Computed values

cubic SrRuO3 (space group Pm-3m), at 10 GPa
functional: DFT (PBE)
mean density of states in a window of roughly ±0.2 eV centred on E_F: 0.545 states/eV per atom
degree of spin polarisation around E_F: 4.74 %
largest local magnetic moment (spin contribution): 0.761 Bohr magnetons
observed: SrRuO3 (Pnma): ordered moment 1.4 μB (for Ru, at a low temperature, by neutron diffraction, on a powder)

β-TiCl3, on the lattice of ZrCl3
functional: PBE+D3(BJ)
remark: doubtful
mean density of states in a window of roughly ±0.2 eV centred on E_F: 0.824 states/eV per atom
degree of spin polarisation around E_F: 76.33 %

AlPS2Te2 (space group C2), -1.5% biaxial strain in the (001) plane
functional: hybrid DFT (HSE06)
calculated minimum direct band gap: 1.034 eV

bcc Ru
functional: DFT (PBE)
density ρ: 11.83 g cm⁻³
nearest-neighbor distance averaged over all atoms: 2.641 Å
cell parameter a: 3.050 Å
shortest interatomic distance involving Ru: 2.641 Å
observed: Ru (hcp, P63/mmc): density 12.36 g/cm³ (293 K, X-ray diffraction)

intermetallic Fe7PtMnNi5 (space group P4mm)
functional: MACE-MPA-0 (machine-learned potential)
remark: without LO-TO splitting
highest optical phonon frequency at Γ: 246 1/cm

TiCrN2 (titanium chromium nitride) (space group P4/mmm), -2.4% biaxial strain in the (110) plane
functional: r2SCAN+rVV10
mean density of states in a window of roughly ±0.2 eV centred on E_F: 0.265 states/eV per atom
average v_F: 6.549 10⁵ m/s
degree of spin polarisation around E_F: -26.06 %
largest local magnetic moment (spin contribution): 2.489 Bohr magnetons

intermetallic LiHfZr2 (space group Pmm2)
functional: MACE-MPA-0 (machine-learned potential)
volume: 22 A^3/atom

Ba2TaSnO6 (barium tantalum tin oxide) (space group P4/mmm), +2.4% biaxial strain in the (001) plane
functional: SevenNet-l3i5 (machine-learned potential)
volume: 15 A^3/atom

Heusler MnFe2Si, -2% uniaxial strain along [111]
functional: DFT (PBE)
mean density of states in a window of roughly ±0.2 eV centred on E_F: 0.994 states/eV per atom
average v_F: 1.321 10⁵ m/s
degree of spin polarisation around E_F: 98.56 %
largest local magnetic moment (spin contribution): 2.399 Bohr magnetons

intermetallic CoPt2Al2 (space group Imm2)
functional: DFT (r2SCAN)
mean density of states in a window of roughly ±0.2 eV centred on E_F: 0.581 states/eV per atom

MnB2 (manganese boride) (space group P6/mmm)
functional: rSCAN
calculated band gap E_g: 0.0 eV
observed: band gap 0 eV (a metal, no gap)

ordered TlCl0.5I0.5 (space group Amm2), -4.5% uniaxial strain along [100]
functional: DFT (PBEsol)
direction-averaged hole mass m_h (harmonic mean): 0.336 m₀
energy difference ΔE with respect to the unstrained lattice: 2.684 meV/atom
uniaxial stress σ (positive in tension): -0.554 GPa

wurtzite InN (space group P63mc), -2.25% biaxial strain in the (0001) plane
functional: LAK
calculated band gap E_g: 0.2 eV
observed: unstrained InN (P63mc): band gap 0.7 eV (approximate)

MgCdHg8Se10 (magnesium cadmium mercury selenide) (space group P3m1)
functional: MACE-MPA-0 (machine-learned potential)
K_0: 40 GPa

SnSSe, 2D sheet, +1.5% biaxial strain in its plane
functional: PBEsol+SOC
effective mass of electrons: 0.36 m₀

B20 AuBe
functional: PBEsol+SOC
volume: 13 A^3/atom
observed: volume 12.71 Å³/atom (diffraction)